crystal; symmetry; system; lab value; functional; average volume per atom [A^3/atom]
Li7W5O16; P-1; -; -; r²SCAN+U; 11
ordered InSb0.5P0.5; I-42d; -; -; DFT-r2SCAN; 30
CsTmW2O8; P-3m1; -; -; DFT-HSE06; 22
GaAl2P3; Cc; -; -; DFT-r2SCAN; 20
Zr5VSb2; I4/mcm; -; -; DFT-r2SCAN; 22
Mg3In2S6; C2/m; -; -; DFT-r2SCAN; 20
Cs2SnO12H6; P-3; -; volume = 12.02 Å³/atom (150 K, diffraction); r²SCAN+rVV10; 12
WTeO6; P2_1/c; -; -; r²SCAN+rVV10; 12
NiRhSb6; C2/m; -; -; DFT-r2SCAN; 25
Pt32B; Pm-3m; no spin; -; DFT-r2SCAN; 15
ScTe3; Cmcm; -; -; r²SCAN+rVV10; 28
SrMg11Pd; C2/m; -; -; DFT-r2SCAN; 23
CaMgSiO4 olivine; -; -; volume = 12.24 Å³/atom (diffraction); r²SCAN+rVV10; 12
Mn3Al2B2; Cmmm; -; -; DFT-r2SCAN; 11
BaTb2MgO5; Immm; -; -; DFT-r2SCAN; 14
CaTh(AsO4)2; I-4m2; -; -; DFT-r2SCAN; 14
beta′-AgZn; Pm-3m; -; volume = 15.72 Å³/atom (diffraction); DFT-r2SCAN; 15
PrPdSb; P6_3/mmc; -; -; DFT-PBEsol; 24
rock-salt ThN; Fm-3m; -; volume = 17.01 Å³/atom (diffraction); DFT-r2SCAN; 17
AgCuP2S2; P2_1/m; -; -; DFT-r2SCAN; 19
Pd4Cu; I4/mmm; -; -; DFT-r2SCAN; 14
Bi2O2Te; I4/mmm; -; -; DFT-PBEsol; 20
Tb2HfAl9; P4/mmm; -; -; DFT-r2SCAN; 18
La16OsSi11; P-4; no spin; -; DFT-r2SCAN; 29
Ca3Al2O6; P1; -; Ca3Al2O6 (Pm-3m): volume = 13.43 Å³/atom (diffraction); DFT-r2SCAN; 15
Co4Ta2O9; P-3c1; -; -; DFT-r2SCAN; 11
Mn11Sb8; Pmn2_1; -; -; DFT-r2SCAN; 20
HgCd2SeS2; Imm2; -; -; r²SCAN+rVV10; 26
chalcopyrite AgInTe2; -; no spin; AgInTe2 (I-42d): volume = 33.02 Å³/atom (diffraction); r²SCAN+rVV10; 33
Na2Mn(SO4)2; C2/c; -; -; r²SCAN+U; 12
Y2SbSe; R-3m; -; -; DFT-r2SCAN; 27
BiWSbO6; C2; -; -; HSEsol; 14